First-principles data

Measurements on unstrained Sr2GaTaO6 (I4/m) find a volume of 12.27 Å³/atom (298 K, diffraction). PBE predicts that Sr2GaTaO6 [I4/m] (-0.5% biaxial strain in the (001) plane) has a cell volume per atom of 13 Å^3/atom.

r²SCAN gives IrC [Pnma] an electronic DOS in a window of about ±0.2 eV centered on the Fermi energy of 0.260 states/eV per atom.

WC gives AuSbTe2 [No. 160] (biaxially strained by -1.5% in the (0001) plane) an electronic DOS in a window of about ±0.2 eV centered on the Fermi energy of 0.602 states/eV per atom and a mean magnitude of the group velocity on the Fermi surface of 8.063 10⁵ m/s.

Experimentally, unstrained SiC (cubic, F-43m) has a smallest direct gap of 6.0 eV (300 K). revPBE predicts that wurtzite silicon carbide (+2% biaxial strain in (11-20), no Poisson relaxation) has a theoretical min. direct gap of 3.976 eV.